compound & symmetry & system & theory & calculated smallest direct gap [eV] & experiment \\
\hline
CdAgPO4 & Cmcm & - & RPBE & 1.940 & - \\
GeS & - & sheet, on the lattice of GeSe & rev-vdW-DF2 & 1.806 & - \\
BaS2 & Cmmm & - & PBE0 & 3.246 & - \\
Ba$_2$ZrTiO$_6$ & I4/mmm & at the lattice parameters of Ba$_2$ZrPbO$_6$ & HSE & 3.507 & - \\
Y2CaSe4 & P3m1 & at 1.5 GPa & HSE06@PBE & 1.554 & - \\
WMoS$_2$Se$_2$ & R3m & at a pressure of 2 GPa & GFN1-xTB (tight binding) & 1.427 & WMoS2Se2 (alloy, P63/mmc): optical gap 1.74 eV (nanostructure, UV-Vis absorbance) \\
GeSn$_3$S$_5$Se$_3$ & Pm & biaxially strained by +1.6% in the (001) plane, cell otherwise fixed & PBE0@PBE & 1.896 & - \\
PbY$_2$Ta$_2$O$_9$ & I4/mmm & at a pressure of 4 GPa & HSE & 3.922 & - \\
KBiO$_2$ & R-3m & - & HSE06@PBE & 2.838 & - \\
orthorhombic ZnSiN$_2$ & Pna2$_1$ & uniaxial [100] strain of +1% & HSE06@PBE & 5.209 & - \\
wurtzite CdS & - & [11-20] axis strained by +3%, remaining dimensions unchanged & PBE0@PBE & 2.741 & unstrained CdS (wurtzite, P63mc): band gap 2.42 eV (at Γ) \\
Ga2Al3P2As3 & Imm2 & -1% biaxial strain in the (100) plane & HSE06@PBE & 2.010 & - \\